Calculated properties

triclinic C₂₀H₂₆MnN₄O₁₂S₂ (P1̄, No. 2) by HSE06 -> theoretical minimum vertical gap between the valence and conduction bands 2.39 eV
monoclinic C₁₀H₁₀ClN₃O₂S (Cc, No. 9) by HSE06 -> theoretical minimum vertical gap between the valence and conduction bands 4.85 eV, theoretical SOC-corrected band gap 4.80 eV
orthorhombic Cs₂Li₂HfPo₄ (C222, No. 21) by HSE06 -> theoretical minimum vertical gap between the valence and conduction bands 2.32 eV, theoretical SOC-corrected band gap 1.91 eV, theoretical SOC-corrected minimum direct gap 2.11 eV
triclinic Rb₂B₄O₇ (rubidium tetraborate) (P1̄, No. 2) by HSE06 -> theoretical minimum vertical gap between the valence and conduction bands 6.42 eV, theoretical SOC-corrected band gap 6.38 eV
Ba2O(SO4) (C2/m) by GW (G0W0 from r2SCAN) -> theoretical minimum vertical gap between the valence and conduction bands 5.76 eV, VBM quasiparticle weight Z 0.77, quasiparticle weight at the conduction band minimum 0.87, theoretical SOC-corrected band gap 5.73 eV, theoretical SOC-corrected minimum direct gap 5.76 eV
monoclinic Na₂MgSiO₄ (Pc, No. 7) by HSE06 -> theoretical minimum vertical gap between the valence and conduction bands 5.75 eV, theoretical SOC-corrected band gap 5.64 eV
trigonal Sr₃NiGe₂O₈ (P3̄m1, No. 164) by HSE06 -> theoretical minimum vertical gap between the valence and conduction bands 5.25 eV
Hg3Te2Cl2 (I213) by HSE06 -> theoretical minimum vertical gap between the valence and conduction bands 2.86 eV, theoretical SOC-corrected band gap 2.72 eV, theoretical SOC-corrected minimum direct gap 2.72 eV; vs expt.: smallest direct gap 2.82 eV (295 K, absorption edge), band gap 2.63 eV (295 K, absorption edge)
trigonal KSmMgCl₆ (P3̄1c, No. 163) by r2SCAN+rVV10 (remark: 4f levels left out) -> theoretical minimum vertical gap between the valence and conduction bands 5.59 eV
Ag3ReBr2F6 (C2/m) by HSE06 -> theoretical minimum vertical gap between the valence and conduction bands 1.43 eV
triclinic WSb₂O₆ (P1̄, No. 2) by HSE06 -> theoretical minimum vertical gap between the valence and conduction bands 2.46 eV, theoretical SOC-corrected band gap 2.44 eV, theoretical SOC-corrected minimum direct gap 2.44 eV; vs expt.: WSb2O6 (P-1): band gap 2.42 eV (nanostructure, UV-vis absorption edge of a suspension), band gap 2.38 eV (nanostructure, UV-vis absorption edge of a suspension)
triclinic C₁₅H₂₂AlNO (P1̄, No. 2) by HSE06 -> theoretical minimum vertical gap between the valence and conduction bands 4.11 eV, theoretical SOC-corrected band gap 4.08 eV
Cs3KI4 (Cmmm) by r2SCAN+rVV10 -> theoretical minimum vertical gap between the valence and conduction bands 4.38 eV, theoretical SOC-corrected band gap 4.07 eV
trigonal NaTlTcCl₆ (P3̄1c, No. 163) by HSE06 -> theoretical minimum vertical gap between the valence and conduction bands 2.53 eV
triclinic MnFe(BO₃)₂ (P1̄, No. 2) by HSE06 -> theoretical minimum vertical gap between the valence and conduction bands 2.33 eV
cubic Ba₂ZrSnO₆ (Fm3̄m, No. 225) by HSE06 -> theoretical minimum vertical gap between the valence and conduction bands 5.90 eV, theoretical SOC-corrected band gap 5.85 eV, theoretical SOC-corrected minimum direct gap 5.90 eV; vs expt.: BaZr0.5Sn0.5O3 (alloy, Pm-3m): band gap 4.2 eV (UV-vis diffuse reflectance at room temperature)
tetragonal Na(O₂)₂ (P4/mbm, No. 127) by HSE06 -> theoretical minimum vertical gap between the valence and conduction bands 1.45 eV
C30H24N4O2 (P1) by HSE06 -> theoretical minimum vertical gap between the valence and conduction bands 3.16 eV, theoretical SOC-corrected band gap 3.15 eV
Br2F5 (P-1) by HSE06 -> theoretical minimum vertical gap between the valence and conduction bands 2.49 eV, theoretical SOC-corrected band gap 2.46 eV
orthorhombic C₂H₅O₅P (P2₁2₁2₁, No. 19) by HSE06 -> theoretical minimum vertical gap between the valence and conduction bands 7.29 eV, theoretical SOC-corrected band gap 7.25 eV
CaMgGeO4 (Pnma) by GW (G0W0 from r2SCAN) -> theoretical minimum vertical gap between the valence and conduction bands 6.80 eV, VBM quasiparticle weight Z 0.79, quasiparticle weight at the conduction band minimum 0.85, theoretical SOC-corrected band gap 6.78 eV, theoretical SOC-corrected minimum direct gap 6.80 eV
tetragonal TbAgSe₂ (I4₁md, No. 109) by HSE06 (remark: 4f levels left out) -> theoretical minimum vertical gap between the valence and conduction bands 2.50 eV
KBeCrO3 (P21/m) by HSE06 -> theoretical minimum vertical gap between the valence and conduction bands 4.87 eV
CsPuGeS4 (P-1) by HSE06 -> theoretical minimum vertical gap between the valence and conduction bands 2.90 eV
orthorhombic Y(NH₃)(BH₄)₃ (monoammine yttrium borohydride) (Cmc2₁, No. 36) by r2SCAN+rVV10 -> theoretical minimum vertical gap between the valence and conduction bands 5.32 eV
tetragonal LaYCu₂O₂S₂ (P4mm, No. 99) by HSE06 -> theoretical minimum vertical gap between the valence and conduction bands 2.66 eV, theoretical SOC-corrected band gap 2.65 eV
BaAl2Sb2O7 (R32) by HSE06 -> theoretical minimum vertical gap between the valence and conduction bands 4.75 eV, theoretical SOC-corrected band gap 4.43 eV, theoretical SOC-corrected minimum direct gap 4.73 eV
LiSi2N3 (Cmc21) by HSE06 -> theoretical minimum vertical gap between the valence and conduction bands 6.97 eV, theoretical SOC-corrected band gap 6.50 eV; vs expt.: optical gap 6.4 eV (the energy of exciton creation, at an unstated temperature, by diffuse reflectance)
cubic Ra₂FeSbO₆ (Fm3̄m, No. 225) by r2SCAN+U -> theoretical minimum vertical gap between the valence and conduction bands 2.27 eV, theoretical SOC-corrected band gap 2.12 eV
monoclinic Cm₂SBr₄ (C2/c, No. 15) by HSE06 -> theoretical minimum vertical gap between the valence and conduction bands 4.07 eV, theoretical SOC-corrected band gap 3.74 eV
orthorhombic K₅O₂Br (Cmcm, No. 63) by HSE06 -> theoretical minimum vertical gap between the valence and conduction bands 2.05 eV, theoretical SOC-corrected band gap 2.05 eV
C8H13NO7 (P-1) by HSE06 -> theoretical minimum vertical gap between the valence and conduction bands 4.45 eV, theoretical SOC-corrected band gap 4.34 eV